## monoclinic PbCd6HgSe8 (Pm), (001)-plane biaxial strain: +1.5%, cell clamped out of plane
HSE06@PBE results
theoretical smallest direct gap: 1.471 eV

## rhombohedral InGaNAs (R3m), (0001)-plane biaxial strain: +2.4%
PBE results
volume: 20.3 Å³/atom

## cubic PtTl4 (Im-3m), P = 1 GPa
LDA results
density of states within about 0.2 eV of the Fermi level: 0.540 states/eV per atom

## cubic Li3As (Fm-3m)
PBE+D3 results
volume: 13.5 Å³/atom
measured: Li3As (P63/mmc): volume = 16.27 Å³/atom (diffraction)

## In2ScGa2AlN6 (Cm), +0.5% uniaxial strain along [001]
MACE-MPA-0 (machine-learned potential) results
energy relative to the unstrained cell: 0.162 meV/atom
uniaxial stress, positive in tension: 0.787 GPa

## Fe6NbPb4O16 (C2)
r²SCAN results
largest spin moment on one atom: 3.810 μB

## TiSSe, two-dimensional crystal, at the lattice parameters of ZrSSe
PBE+SOC results
electron affinity: 5.54 eV

## AlB3As4 (P-43m)
TPSS results
volume: 16.2 Å³/atom